Simulation summary

Task: estimate the MEAM (force field) result for γ-TiAl (P4/mmm) (+3% biaxial strain in the (001) plane).
Answer: mean atomic volume 16.8 Å³/atom

Q: What does GGA-PBEsol give for NaCl-type lithium hydride?
A: The mean atomic volume is 7.8 Å³/atom.
Experiment gives it a volume of 8.45 Å³/atom (diffraction).